Experimentally, unstrained Sb2Te3 (rhombohedral, R-3m) has a band gap of 0.3 eV. PBE+D2 predicts that Sb2Te3 (R-3m) ((0001) biaxial strain, ε = +3%) has a calculated band gap of 0.00 eV. In the lab, unstrained Lu2CdS4 (Fd-3m) shows a band gap of 2.5 eV (powder, 300 K, optical). HSE06@PBE gives spinel Lu2CdS4 ((001) biaxial strain, ε = +0.8%) a calculated band gap of 2.15 eV. r2SCAN+rVV10 gives V2GaN MAX phase (uniaxial [0001] strain of -2%) a calculated band gap of 0.00 eV. As measured, unstrained SrTiO3 (Pm-3m) has a band gap of 3.2 eV (bulk). PBE0 predicts that cubic SrTiO3 (Pm-3m) (+2.4% biaxial strain in the (110) plane, other dimensions held) has a calculated band gap of 3.90 eV. DFT-r2SCAN gives Pb3GeTe4 (P4/mmm) a calculated band gap of 0.79 eV. GFN1-xTB (tight binding) gives Mo3ReS5Se3 (Cm) ((100) biaxial strain, ε = +2.4%) a calculated band gap of 0.00 eV. When ScN (Fm-3m) is measured, the band gap is 0.9 eV. DFT-PBEsol gives h-ScN (P6_3/mmc) a calculated band gap of 0.33 eV. HSE06@PBE predicts that ZrPtS4 (P2/m) (uniaxial [010] strain of -1.2%) has a calculated band gap of 1.28 eV. DFT-PBEsol gives La3FeAl2O9 (Cmmm) a calculated band gap of 0.00 eV. DFT-PBEsol gives TiSiO4 (Cmmm) a calculated band gap of 1.05 eV. As measured, TiO2 (phase not stated) has a band gap of 3.2 eV (bulk). GW (G0W0@PBE) predicts that TiO2 (P3_121) has a calculated band gap of 5.65 eV. GW (G0W0@PBEsol) gives zinc-blende GeC a calculated band gap of 2.31 eV. DFT-PBEsol gives TiFePt2Ni4 (Pmmm) a calculated band gap of 0.00 eV. DFT (LDA) predicts that Pb4S2SeTe (Pm) ((100) biaxial strain, ε = +0.75%) (remark: doubtful: the gap is so narrow that the bands may be crossed or inverted) has a calculated band gap of 0.13 eV. HSE06@PBE gives PbGeC2 (P-4m2) (uniaxial [110] strain of -2%) a calculated band gap of 1.10 eV. In the lab, BaTiO3 (P4mm) shows a band gap of 3.55 eV (polycrystal, optical band gap). SCAN predicts that tetragonal perovskite BaTiO3 has a calculated band gap of 2.20 eV. Measurements on SnO2 (P42/mnm) find a band gap of 3.6 eV (bulk). r2SCAN+D3(BJ) predicts that tetragonal rutile SnO2 has a calculated band gap of 1.70 eV. As measured, InBO3 (R-3c) has a band gap of 5.4 eV (powder). DFT (LDA) gives calcite-type InBO3 (R-3c) a calculated band gap of 2.50 eV. HSE06+D4 predicts that MgInAlO4 (R3m) (uniaxial [1-100] strain of -1%) has a calculated band gap of 4.08 eV. HSE06@PBE predicts that LaLuAl2O6 (I-42m) (uniaxial [001] strain of +3.6%) has a calculated band gap of 5.29 eV. DFT-PBE gives Ge2SiN4 (I-42d) ((001) biaxial strain, ε = -2%) a calculated band gap of 2.42 eV. DFT (LDA) gives Sn5Ge3O8 (Imm2) (+0.75% biaxial strain in the (001) plane) a calculated band gap of 0.39 eV. DFT-PBE gives GaAlAsSb (R3m) ((10-10) biaxial strain, ε = -1%) a calculated band gap of 0.22 eV. BLYP gives CoCu3 (Cmmm) (uniaxial [100] strain of +2%) a calculated band gap of 0.00 eV. Experiment gives GeO2 (P3121) a band gap of 6.6 eV (hexagonal, quartz type). DFT-HSE06 predicts that alpha-quartz GeO2 (P3121) has a calculated band gap of 5.34 eV. Experiment gives WSi2 (hexagonal, P6222) a band gap of 0.4 eV (film, from temperature dependence of resistivity, resistivity versus temperature). DFT-r2SCAN gives WSi2 (P6/mmm) a calculated band gap of 0.00 eV. PBE0@PBE predicts that SnSi2 (Imm2) (under +2.25% shear between [010] and [001]) has a calculated band gap of 1.41 eV. DFT-PBEsol predicts that Ba3Sn2As4 (P2_1/c) has a calculated band gap of 0.58 eV. HSE06@PBE gives KSbO2 (R-3m) a calculated band gap of 1.01 eV. RPBE predicts that PtPd2Ni5Si8 (Pm) ((100) biaxial strain, ε = -4.5%) has a calculated band gap of 0.00 eV. DFT-r2SCAN gives a sheet of MoTe2 (+1.5% uniaxial strain in its plane, at right angles to a shortest lattice vector) a calculated band gap of 1.08 eV. WC predicts that InAlO3 (R3c) has a calculated band gap of 2.20 eV.